First-principles data

formula  space group  case  method  remark  result  observed
HfMoGe  No. 62  (010) biaxial strain, ε = -1%  GGA-PBEsol  -  min. optical phonon freq. at Γ (imag. as negative) 86.11 1/cm  -
Cu$_{3}$InC  No. 221  -  WC  -  near-Fermi-level density of states (DOS, window half-width ≈ 0.2 eV) 0.327 states/eV per atom  -
Pb3SnS4  R-3m  -  PET-OMAD-S (machine-learned potential)  -  min. optical phonon freq. at Γ (imag. as negative) 36.83 1/cm  -
TiRhPtIn  No. 119  lattice parameters set to ScRhPtIn values  vdW-DF3-opt2  -  near-Fermi-level density of states (DOS, window half-width ≈ 0.2 eV) 0.908 states/eV per atom; ⟨v$_{F}$⟩ 1.887 10⁵ m/s  -
KRbAuBr3F  Pm  -  HSE  -  volume per atom 31.3 Å³/atom  -
delafossite AgInO$_{2}$  -  ε = +2% along [11-20], all other strain components zero  MACE-MPA-0 (machine-learned potential)  -  elastic strain energy 2.529 meV per atom; axial stress under uniaxial loading (tensile positive) 2.566 GPa  -
HfMg$_{5}$  No. 65  -  PET-MAD-S 1.6 (machine-learned potential)  -  ΔH$_{f}$ 0.11 eV per atom  -
Ru3ZnSiGe  I4/mmm  -  BEEF-vdW  -  ΔH$_{f}$ -0.30 eV per atom  -
RbLi2BiBr3Cl3  P1  -  GGA-PBEsol  -  m$_{e}$* 0.88 mₑ  -
MgCdSeTe  R3m  at 2 GPa  r²SCANh  -  calculated lowest direct bandgap 2.092 eV  -
Cs5CuSbAs  R3m  -  LDA  -  enthalpy of mixing ΔH$_{mix}$ from the R-3m end members Cs$_{5}$CuSb$_{2}$ and Cs$_{5}$CuAs$_{2}$ 0.655 meV per atom; directionally averaged hole effective mass (harmonic mean) 0.801 mₑ; maximum phonon frequency at Γ (simulation cell) 272.7 1/cm  -
AuPdCuSn  No. 119  -  MACE-MPA-0 (machine-learned potential)  -  G$_{VRH}$ 19.24 GPa; Hill-averaged Young's modulus 54.55 GPa; c$_{11}$ 125.3 GPa; c$_{12}$ 94.37 GPa; c$_{13}$ 106.0 GPa; c$_{33}$ 142.5 GPa  -
TaRuNiCu  No. 47  lattice parameters set to TaRuPtCu values  AM05  doubtful  ⟨v$_{F}$⟩ 3.407 10⁵ m/s  -
AlPS$_{4}$  No. 82  (001) biaxial strain, ε = -3%  PET-OMAD-S (machine-learned potential)  -  volume per atom 21.5 Å³/atom  unstrained AlPS4 (P222): volume 23.99 Å³/atom (diffraction)
Sr$_{2}$SnPbSi  No. 6  -  HSE12s  -  volume per atom 31.6 Å³/atom  -
Na$_{2}$TlInF$_{6}$  No. 146  under +3% shear between [0001] and [11-20]  CAM-B3LYP  -  calculated lowest direct bandgap 8.443 eV  -
RhBiS  P213  -  SCAN  -  volume per atom 19.5 Å³/atom  -
L21 MnFe$_{2}$Ga  -  -  LDA  not the ground state  ΔH$_{f}$ -0.17 eV per atom  -
CsRb$_{2}$YI$_{6}$  No. 146  -  DD-RSH-CAM  -  calculated lowest direct bandgap 6.448 eV  -
Tl$_{3}$VO$_{4}$  No. 44  ε_[100] = +0.75%, uniaxial  GW (G0W0@HSE06)  -  calculated lowest direct bandgap 4.243 eV  -
HgCd$_{2}$S$_{2}$Se  No. 160  -  MVS  -  m$_{e}$* 0.15 mₑ  -
Y$_{4}$ZrCu  No. 123  -  r²SCAN  -  volume per atom 27.4 Å³/atom  -
Sc6SbAs3Se2  C2  -  PET-OMAD-S (machine-learned potential)  -  G$_{VRH}$ 51.53 GPa; Hill-averaged Young's modulus 128.7 GPa; Poisson's ratio from the Hill-averaged bulk and shear moduli 0.249; isotropic aggregate V$_{P}$ 5.436 km s⁻¹; v$_{t}$ (polycrystal) 3.144 km s⁻¹; Debye characteristic temperature from elastic data 379.3 K  -
Cd$_{5}$ZnSe$_{3}$Te$_{3}$  No. 156  -  LDA  -  ΔH$_{f}$ -0.43 eV per atom  -